First-principles data

Crystal & Space group & Case & Theory & Remark & Volume per atom [A^3/atom] & experimental value \\
\hline
ZrTiSiN & R3m & - & DFT-r2SCAN & - & 14.1 & - \\
HfNi6Ge3Si3 & P-6m2 & -1.5% biaxial strain in the (0001) plane & DFT-PBEsol & - & 12.3 & - \\
Cd3ZnSe4 & P2_1 & - & PET-OMAD-S+D3(BJ) (machine-learned potential) & - & 25.7 & - \\
TiSe2O6 & P2_1/c & - & DFT-PBE & - & 15.1 & volume = 13.75 Å³/atom (diffraction) \\
half-Heusler GdNiSb & - & - & MACE-MPA-0 (machine-learned potential) & - & 22.0 & - \\
NiSi & Pmmn & -0.75% strain applied along the [100] axis & PET-OMat-S (machine-learned potential) & - & 11.5 & unstrained NiSi (Pnma): volume = 12.15 Å³/atom (diffraction) \\
NbTi2MoS8 & P-6m2 & +1.6% strain applied along the [11-20] axis & GFN1-xTB (tight binding) & - & 17.0 & - \\
8H-SiC & P6_3mc & - & PET-OMAD-S (machine-learned potential) & - & 10.3 & volume = 10.34 Å³/atom (8-layer polytype, diffraction) \\
anatase-type ZrO2 & - & - & SevenNet-0 (machine-learned potential) & - & 14.9 & ZrO2 (P21/c): volume = 11.74 Å³/atom (diffraction) \\
HfTi3O8 & P-4m2 & - & GFN1-xTB (tight binding) & - & 10.8 & - \\
Ta3NbSe16I2 & F222 & +2% strain applied along the [001] axis & PET-OMat-S+D3(BJ) (machine-learned potential) & - & 25.8 & - \\
Ba2PbSn3O9 & P4/mmm & - & DFT-r2SCAN & - & 14.0 & - \\
Sr2ZrTiO6 & I4/m & - & LDA+U & - & 12.5 & - \\
Cu5CdVO6 & Cc & - & PBE+U & - & 11.8 & - \\
Zn4InScO7 & P6_3/mmc & under biaxial strain of +3% in the (0001) plane & CHGNet 0.3.0 (machine-learned potential) & - & 13.2 & - \\
beta′-AgZn & Pm-3m & +1.5% strain applied along the [110] axis & DFT-PBEsol & doubtful: the k-mesh, or the interpolation on it, may be too coarse & 15.1 & unstrained AgZn (Pm-3m): volume = 15.72 Å³/atom (diffraction) \\
SrCaMoWO8 & I-4 & - & DFT-PBE & - & 14.4 & - \\
SnSi3O8 & Cmmm & -1% biaxial strain in the (001) plane & PET-OMat-S (machine-learned potential) & - & 9.0 & - \\
Fe2Pt3Ni3 & P4mm & under biaxial strain of +1.5% in the (001) plane & MACE-MPA-0 (machine-learned potential) & - & 13.4 & - \\
W4S3Se4Te & Cm & - & r2SCAN+D3(BJ) & - & 20.3 & - \\
AgBS2 & I-42d & - & MACE-MPA-0 (machine-learned potential) & - & 16.2 & - \\
otavite (CdCO3) & R-3c & -0.75% biaxial strain in the (10-10) plane & PET-OMAD-S (machine-learned potential) & - & 11.3 & unstrained CdCO3 (R-3c): volume = 11.39 Å³/atom (diffraction) \\
Hf2ZrTiN4 & P2/m & - & DFT-PBEsol & - & 11.0 & - \\
W2CrAlN2 & P4mm & -1% biaxial strain in the (001) plane & DFT-PBEsol & - & 11.1 & - \\